First-principles data

formula, symmetry, system, theory, remark, top optical phonon [cm-1], measured
BaCaZnSn, F-43m, -, PBEsol, without LO-TO splitting, 135, -
W2SO5, No. 99, +1% biaxial strain in the (110) plane, PBE0, without LO-TO splitting, 1081, -
Pt5NiSi3, No. 38, -, PBEsol, without LO-TO splitting, 417, -
powellite (calcium molybdenum oxide), -, -1.5% uniaxial strain along [110], r2SCAN, without LO-TO splitting, 897, unstrained CaMoO4 (I41/a): highest zone-centre phonon = 877 cm⁻¹ (Raman spectroscopy)
V2Sn3S7Se3, No. 156, -, rVV10, without LO-TO splitting, 348, -
HfSnGe2O8, No. 65, -, PBEsol, without LO-TO splitting, 792, -
AgTlI2, No. 140, at 3 GPa, r2SCAN, without LO-TO splitting, 143, -
Ni3InSn2, No. 191, +1.5% biaxial strain in the (0001) plane, PET-OMat-S (machine-learned potential), without LO-TO splitting, 244, -